Computed values

crystal  symmetry  case  method  remark  result  experiment
MgHgI4  P-4m2  +1.5% biaxial strain in (001), no Poisson relaxation  LDA  -  calculated smallest direct gap 1.540 eV  -
BaSrCa2Ti4O12  I4/mmm  -  PBE0+D3(BJ)-ATM  -  calculated smallest direct gap 4.037 eV  -
zirconium silicate  I4_1/amd  uniaxially strained by +1.5% along [001]  PBE0@PBE  -  calculated smallest direct gap 7.989 eV  -
spinel tin nitride  Fd-3m  pressurized to 3 GPa  HSE06@PBE  -  calculated smallest direct gap 1.715 eV  Sn3N4 (γ, spinel, Fd-3m) at ambient pressure: band gap = 1.6 eV (direct, approximate)
GeSb2S2Te2  R3m  -  LDA  -  calculated smallest direct gap 0.548 eV  -
GaAlN2  P3m1  +1% biaxial strain parallel to (0001)  LDA  -  calculated smallest direct gap 2.892 eV  -
Sr2HgGa2O6  R-3m  in the Ba2HgGa2O6 lattice  HSE06@PBE  -  calculated smallest direct gap 2.057 eV  -
MoSTe  -  two-dimensional crystal, -1% uniaxial strain along the shortest lattice vector  HSE06@PBE  -  calculated smallest direct gap 1.905 eV  -
GeSnO3  Amm2  -  GW (G0W0@PBE)  -  calculated smallest direct gap 3.355 eV  -
CsRbBi2F8  P2/m  -0.5% biaxial strain parallel to (010)  PBEsol  -  calculated smallest direct gap 4.550 eV  -
CdZn3S4  P3m1  uniaxially strained by +1.6% along [0001]  PBEsol0  -  calculated smallest direct gap 3.078 eV  Cd0.25Zn0.75S (alloy, P63mc): band gap = 3.2 eV (film, optical absorption)
delafossite AgTaN2  R-3m  +2% biaxial strain in the (0001) plane, other dimensions held  r2SCAN  -  calculated smallest direct gap 1.588 eV  -
Ga2AlN3  P3m1  -  RPBE  -  calculated smallest direct gap 2.526 eV  Ga2AlN3 (alloy, P63mc): band gap = 4.09 eV (film, photoluminescence peak)
SnGeSSe  Pm  +1.5% biaxial strain parallel to (001)  HSE06@PBE  -  calculated smallest direct gap 1.455 eV  -
Ga3V3N8  P-6  uniaxially strained by +1.6% along [11-20]  revPBE  doubtful: the gap is so narrow that the bands may be crossed or inverted  calculated smallest direct gap 0.592 eV  -
GaSe  -  sheet, on the lattice of GaS  rSCAN  -  calculated smallest direct gap 3.203 eV  -
Ag3AsSe3  R3c  pressurized to 4.5 GPa  HSE06@PBE  -  calculated smallest direct gap 1.633 eV  -
strontium pyrotantalate  Fd-3m  -  PBE  -  calculated smallest direct gap 1.638 eV  Sr2Ta2O7 (Cmcm): band gap = 4.5 eV
CdZn2S2Se  I-4m2  uniaxially strained by -1% along [100]  optB88-vdW  -  calculated smallest direct gap 1.068 eV  -
B3 beryllium selenide  -  uniaxially strained by +2% along [110]  PBEsol  -  calculated smallest direct gap 4.087 eV  unstrained BeSe (zincblende, F-43m): smallest direct gap = 5.5 eV (direct gap at zone centre)
Na2Cu2TeO6  C2/m  -  PBE0  -  calculated smallest direct gap 4.593 eV; highest spin moment of any atom 0.736 μB  -
Al2AsSb  P-4m2  -  LDA  -  calculated smallest direct gap 0.626 eV  -
half-Heusler TiPtGe  F-43m  -  PBE  -  calculated smallest direct gap 1.734 eV  -
tungsten dioxide  P6_3/mmc  -  rVV10  -  calculated smallest direct gap 1.477 eV  -
OsSnSe  Pmn2_1  in the OsSnS lattice  GW (G0W0@PBE)  -  calculated smallest direct gap 1.334 eV  -
Al2NP  P3m1  +0.5% biaxial strain in the (0001) plane  HSE06  -  calculated smallest direct gap 0.238 eV  -
CsCNS  Pnma  -0.5% biaxial strain parallel to (001)  HSE06@PBE  -  calculated smallest direct gap 5.394 eV  -
HfPtS4  P2/m  -4.5% strain along the [001] axis, no transverse cell relaxation  GW (G0W0@PBE)  -  calculated smallest direct gap 1.487 eV  -
zinc-blende aluminum phosphide  F-43m  -  HSEsol  -  calculated smallest direct gap 4.122 eV  smallest direct gap = 3.6 eV (cubic, 4.2 K, at Γ point)
InY2AlN4  P-4m2  +0.5% uniaxial strain along [100]  PBEsol  doubtful: the gap is so narrow that the bands may be crossed or inverted  calculated smallest direct gap 0.794 eV  -
Al4PAs3  Cm  -  HSE06  -  calculated smallest direct gap 2.519 eV  -
In3AlGaP5  Cm  -  HSE06@PBE  -  calculated smallest direct gap 1.980 eV  -